compound; space group; functional; mean atomic volume [A^3/atom]; expt.
W2TiO7; P-1, #2; HSE06+D3; 10.9; -
SrRu2O4; I41md; r2SCAN meta-GGA; 13.8; -
SbCN2S2F6; P-1, #2; r2SCAN+rVV10; 14.9; -
Cu5TeS4; R3m; r2SCAN+rVV10; 18.1; -
Cu2Ba2Se3; C2, #5; r2SCAN meta-GGA; 30.7; -
2H-silver aluminate; -; r2SCAN meta-GGA; 11.0; volume = 11.09 Å³/atom (diffraction)
CeOsIr; Imma; r2SCAN meta-GGA; 18.2; -
SrBa3O3; C2/m, #12; r2SCAN meta-GGA; 27.7; -